First-principles data

| Formula | Space group | System | lab value | Theory | Remark | Net moment [μB/atom] |
|---|---|---|---|---|---|---|
| TiCo2Al2 | - | (100) thin film, roughly 11 Å in thickness, outermost Al sites occupied by Cu | - | PBEsol | - | 0.04 |
| orthorhombic FePd3Cu | Cmcm | (010) surface, slab thickness = 8.9 Å | - | vdW-DF-C09 | - | 0.84 |
| trigonal CoAs2O6 | P-31m | (10-11) surface, slab thickness = 12.1 Å | - | HSE06 | not the ground state | 0.33 |
| tetragonal LaCoPO | P4/nmm | - | saturation moment per atom = 0.075 μB (1111-type tetragonal, powder, 5 K, SQUID dc magnetization) | HSE06 | - | 0.16 |
| trigonal RhCo3Ni2 | P3m1 | - | - | HSE06 | - | 1.33 |
| tetragonal FeSb2O6 | P42/mnm | (100) surface, slab thickness = 7.0 Å | - | r2SCAN | - | 0.47 |
| rhombohedral Ag2CrBr6 | R-3 | 2D slab, 1-layer | - | MGGAC | - | 0.22 |
| rhombohedral Co2Cu5 | R-3m | (11-20) surface, slab thickness = 3.7 Å | - | r2SCAN | - | 0.55 |
| tetragonal FeRhNi2 | I4/mmm | (100) surface, slab thickness = 3.6 Å | - | HSE12s | - | 1.64 |
| monoclinic BaCaRu3O10 | Cm | - | - | LDA | - | 0.00 |
| tetragonal Fe8Pt | I4/mmm | (100) surface, slab thickness = 4.3 Å | - | HSE06 | - | 2.77 |
| ZrCoC | P-62m | (10-10) surface, 15.4 Å film | - | PBEsol | - | 0.13 |
| monoclinic Pd2NiF8 | C2/m | (100) surface, slab thickness = 8.9 Å | - | r2SCAN | not the ground state; doubtful | 0.16 |
| rhombohedral NdOF | - | (0001) surface, slab thickness = 13.0 Å | - | PBEsol | - | 1.00 |
| cubic TiVRuSn | F-43m | (110) surface, slab thickness = 8.9 Å | - | vdW-DF-cx | - | 0.70 |
| CoNi3Cu2 | - | (0001) thin film, roughly 12 Å in thickness, outermost Ni sites occupied by Ru | - | r2SCAN | - | 0.61 |